First-principles data

Q: What does r²SCAN+rVV10 give for trigonal MnSbTe [P3m1]?
A: The unsigned on-site spin magnetic moment (Mn, w/ SOC) is 3.58 μB and the unsigned on-site spin magnetic moment (Sb, w/ SOC) is 0.21 μB.

Experimentally, Ga2Te5 (I4/m) has a smallest direct gap of 1.36 eV (film, optical absorption corrected for scattering).
Q: What does HSE06 give for Ga2Te5 [Cc]?
A: The computed band gap is 1.24 eV.

Task: estimate the r2SCAN result for hexagonal La5Ir19P12 [P-62m] (remark: metallic, and in good metals electrons carry most of the heat).
Answer: bulk/shear modulus ratio 2.78, longitudinal wave speed c_L 4.83 km/s, transverse sound velocity 2.38 km/s, average sound velocity 2.67 km/s, Debye temperature (Θ_D) 317 K and minimum phonon thermal conductivity 0.85 W m-1 K-1

Q: What does r2SCAN give for rhombohedral Sr2CaPt7Si2 [R-3m]?
A: The R at λ = 450 nm is 51 %, the R at λ = 550 nm is 53 %, the R at λ = 633 nm is 62 % and the R at λ = 650 nm is 64 %.